First-principles data

With GGA-PBEsol, we obtain for Ag2MnGeTe4 [I-42m] (remark: not the ground state) an E_form of 0.17 eV/atom.
With GGA-PBE, we obtain for La2FeTiO6 [No. 225] (remark: doubtful: it includes the strain energy of another functional's geometry) an E_form of -2.78 eV/atom.
With LDA, we obtain for a sheet of TiVP2S6 (-1.6% biaxial strain in its plane) a magnetic moment per atom of 0.10 μB/atom.
With GGA-PBEsol, we obtain for K2NiF4 [No. 139] (+3.38% shear, axes [100] and [001]) a magnetic moment per atom of 0.00 μB/atom.
With SevenNet-l3i5 (machine-learned potential), we obtain for K2CuF4 [No. 12] a volume of 15.7 Å^3/atom. Measurements on K2CuF4 (I4/mmm) find a volume of 15.64 Å³/atom (diffraction).
With BLYP, we obtain for ordered Mg0.25Hg0.5Zn0.25O [No. 47] (under 16 GPa) a theoretical electronic band gap of 0.00 eV.
With PET-OMat-S (machine-learned potential), we obtain for bcc Cr a bulk modulus of 204 GPa. Experiment gives it a bulk modulus of 161.87 GPa (cubic, 298 K).
With HSE06@PBE, we obtain for CdHgS2 [P3m1] a theoretical electronic band gap of 1.14 eV.
With PBE+U, we obtain for ordered PbTi0.5Zr0.5O3 [No. 124] an electron effective mass m* of 0.29 mₑ.
Calculations on GdYN2 [No. 123] with LAK yield a magnetic moment per atom of 1.75 μB/atom.
Calculations on Ca2Cd2O3S [P4/mmm] with GGA-PBE (remark: doubtful: the gap is so narrow that the bands may be crossed or inverted) yield a theoretical Eg (direct) of 0.534 eV.
Calculations on GaAl2BAs4 [Cm] (at 2 GPa) with GGA-PBE yield a d_max from Ga to its first coordination shell of 2.496 Å and a volumetric strain of -3.642 %.
Calculations on Pb6O [No. 163] (biaxial ε∥ = -2%, (0001) plane) with GGA-PBE (remark: doubtful) yield an energy difference ΔE with respect to the unstrained lattice of 2.401 meV atom⁻¹.
Calculations on ZrV2Cu9 [R-3m] with GGA-PBE yield an E_form of 0.13 eV/atom.
Calculations on rock-salt TiN [Fm-3m] with r²SCAN yield a C44 of 180.6 GPa. As measured, it has a C44 of 163 GPa (cubic).
Calculations on NaNO2 [No. 44] with PBE+D4 yield a theoretical electronic band gap of 2.45 eV. Experimentally, it has an optical gap of 3.14 eV (293.15 K, optical absorption edge).
Calculations on MgGeN2 [No. 156] with r²SCAN yield a bulk modulus of 144 GPa.
Calculations on PtCoO2 delafossite (-2.25% equibiaxial strain in (0001), other strain components zero) with optB88-vdW (remark: doubtful) yield a DOS within ~0.2 eV of EF of 0.183 states/eV per atom.
Calculations on zinc-blende SiC (biaxial ε∥ = -2%, (111) plane) with GW (G₀W₀@LDA) yield a theoretical Eg (direct) of 5.570 eV. Experimentally, unstrained SiC (3C, F-43m) has a smallest direct gap of 5.8 eV (X5v-X1c critical point transition, assigned with band calculation, reflectivity).
With GGA-PBEsol, we obtain for NdNiPdAl3 [No. 194] a highest spin moment of any atom of 2.991 μB.
Calculations on NdNiIn4 [No. 63] with GGA-PBE yield a volume of 22.9 Å^3/atom.
With PET-OMat-S (machine-learned potential), we obtain for CaCdSn [No. 189] an E_form of -0.50 eV/atom.
With WC, we obtain for AuZn3 [No. 187] (remark: without LO-TO splitting) a top zone-centre optical mode of 201 cm⁻¹.
Calculations on Sn [No. 194] with GGA-PBE yield a mass per unit volume of 5.409 g/cm^3, a mean nearest-neighbour distance of 2.867 Å, a length of lattice vector a of 4.686 Å, a lattice constant c of 15.33 Å and a Sn-site bond length averaged over the 4 nearest neighbours of 2.871 Å. Experimentally, Sn (white, tetragonal, I41/amd) has a density of 7.31 g/cm³ (298 K).
With HSE06, we obtain for Hf3TiN4 [Pm-3m] a theoretical electronic band gap of 0.00 eV.
With RPBE+D3, we obtain for ordered In0.25Ga0.25Al0.5Sb [No. 38] a theoretical Eg (direct) of 0.277 eV.
Calculations on Ga4B2N3P3 [No. 156] (under 6 GPa) with LDA yield a volume of 12.0 Å^3/atom.
With r²SCAN, we obtain for MnPtCoPd [No. 99] (constrained to the MnFeCoPd lattice) a DOS within ~0.2 eV of EF of 0.806 states/eV per atom, a mean Fermi velocity ⟨vF⟩ of 2.760 10⁵ m/s, a spin polarisation of the electronic states near the Fermi level of -69.44 % and a highest spin moment of any atom of 3.815 μB.
Calculations on SiGe5N8 [I-4] with PET-MAD-S 1.6 (machine-learned potential) yield a volume of 10.9 Å^3/atom.
Calculations on a sheet of BiSb3S3Te3 (+6% biaxial strain in its plane) with GGA-PBE yield an electron effective mass m* of 0.16 mₑ.
With PET-OMat-S (machine-learned potential), we obtain for In2AlSbAs2 [No. 119] (biaxial ε∥ = -2%, (001) plane) a lowest zone-centre optic mode frequency (negative when imaginary) of 40.23 cm⁻¹.
Calculations on AuBi [No. 123] with PBE+D3(BJ) yield a DOS within ~0.4 eV of EF of 0.425 states/eV per atom and a highest phonon frequency at q = 0 for the cell used in the calculation of 94.91 cm⁻¹.